Computed values

formula, symmetry, system, experiment, theory, remark, result
ScInAl₂N₄ (scandium indium aluminum nitride), "Imma, orthorhombic", Imma order with 62% unlike pairs, -, SevenNet-l3i5 (machine-learned potential), -, ω_max(Γ) of the simulation cell 677.4 1/cm; total-energy difference E − E(ordered P2/m) 48.17 meV/atom
V4C, Pm-3m, -, -, PBE, -, cell volume per atom 13 Å3/atom
delta-TaN, Fm-3m, -, TaN (phase not stated): bulk modulus 288 GPa, PET-OMat-S (machine-learned potential), -, bulk modulus B0 297 GPa
Cs4V2O5, C2/c, -, -, PBE+U, -, heat of formation -2.0 eV per atom
α-caesium lead bromide, -, "+1.6% uniaxial strain along [111], other dimensions held", -, r2SCAN, -, electron band mass 0.23 m₀
TiWO₅ (titanium tungsten oxide), "I4mm, tetragonal", -, -, r2SCAN, doubtful, electron band mass 0.41 m₀
Hf₆AlSiC₄, "P6̄m2, hexagonal", -, -, MACE-MPA-0 (machine-learned potential), -, elastic stiffness c44 124.3 GPa
InGa₂As₃ (indium gallium arsenide), "I4̄m2, tetragonal", -0.8% biaxial strain in the (001) plane, -, PBEsol, -, lowest q = 0 optical phonon frequency ν_opt (minus sign if imaginary) 53.16 1/cm
Er₅Co₃B (erbium cobalt boride), "P6₃/mcm, hexagonal", -, -, PBE, -, unit cell dimension a 8.057 angstrom; lattice parameter c 6.316 angstrom
Ga2PAs, P-4m2, -, -, MACE-MPA-0 (machine-learned potential), -, cell volume per atom 22 Å3/atom
Li2Sn, Fm-3m, -, -, optB86b-vdW, -, electronic DOS in a window of about ±0.2 eV centered on the Fermi energy 0.669 states/eV per atom; average vF 6.340 10⁵ m/s
Li-Pb compound Li₇Pb₂, "Cmmm, orthorhombic", -, Li7Pb2 (P-3m1): volume 18.66 Å³/atom (diffraction), PET-OMAD-S (machine-learned potential), -, cell volume per atom 18 Å3/atom
LaAl2Pb2, P-3m1, -, -, PBE, doubtful, electronic DOS in a window of about ±0.2 eV centered on the Fermi energy 0.506 states/eV per atom
Co-Ni-Al compound CoNiAl₂, "P2/m, monoclinic", +1.5% biaxial strain in the (010) plane, -, r2SCAN, -, net magnetic moment μ 0.3 μB per atom
GeBi2Te4, -, "sheet, +2% biaxial strain in its plane", -, PBEsol, -, electron affinity 4.5 eV
InGa₃Al₂P₆ (indium gallium aluminum phosphide), "Cm, monoclinic", +2.4% biaxial strain in the (100) plane, -, PBE, -, electron band mass 0.12 m₀
GeZr₂O₆, "P3̄m1, trigonal", -, -, MACE-MPA-0 (machine-learned potential), -, VRH shear modulus G 74.49 GPa; E_VRH 200.6 GPa; elastic stiffness c11 313.8 GPa; elastic stiffness c12 161.9 GPa; elastic stiffness c13 185.9 GPa; elastic stiffness c33 269.4 GPa
Co-Fe compound Co₃Fe, "Pm3̄m, cubic", -, -, SevenNet-l3i5 (machine-learned potential), -, bulk modulus B0 213 GPa
hcp copper, -, -0.8% biaxial strain in the (0001) plane, unstrained Cu (Fm-3m): volume 11.81 Å³/atom (diffraction), MEAM (force field), -, cell volume per atom 12 Å3/atom
LaPb₂TaO₆ (lanthanum lead tantalum oxide), "Fm3̄m, cubic", -, -, r2SCAN, -, direction-averaged hole mass mh (harmonic mean) 0.551 m₀
TiNb7N8, Cmmm, -, -, PET-OMAD-S (machine-learned potential), -, heat of formation -1.3 eV per atom
In5P2As2Sb, Imm2, -3% biaxial strain in the (001) plane, -, LDA, -, strain energy per atom 13.30 meV/atom; half-trace of the in-plane stress tensor (compression negative) -2.658 GPa
Gd₅Si₃C, "P6₃/mcm, hexagonal", -, -, PBE+U, -, unit cell dimension a 8.606 angstrom; lattice parameter c 6.482 angstrom
Zn2TeSe, P-4m2, +0.5% biaxial strain in the (100) plane, "unstrained ZnSe0.5Te0.5 (alloy, F-43m): band gap 2.12 eV", PBEsol+SOC, -, theoretical minimum direct band gap 0.477 eV